Simulation summary

[DFT-LDA] Zn₃Cd₂MgTe₆ (P3m1): average volume per atom = 29.9 Å^3/atom
[r²SCAN] AuAgBaSiSe₄ (C2): average volume per atom = 27.2 Å^3/atom
[DFT-LDA] orthorhombic diantimony triselenide (Pnma): average volume per atom = 26.1 Å^3/atom; vs experiment: volume = 26.92 Å³/atom (diffraction)
[GFN1-xTB (tight binding)] B₇N₅P₂ (I4̄m2): average volume per atom = 7.5 Å^3/atom